Simulation summary

BEEF-vdW predicts that MgCu2-type YFe₂ has a site-resolved spin magnetic moment of Y of 0.42 μ_B and a site-resolved spin magnetic moment of Fe of 2.27 μ_B. Measurements on it find an ordered moment of 1.77 μB (cubic, for Fe, from net magnetization and neutron Y moment).
B3LYP gives YFe₃ intermetallic [R3̄m] a site-resolved spin magnetic moment of Y of 0.62 μ_B and a site-resolved spin magnetic moment of Fe of 2.85 μ_B. Experiment gives YFe3 (R-3m) an ordered moment of 1.77 μB (polycrystal, for Fe, 2 K, mean over Fe sites).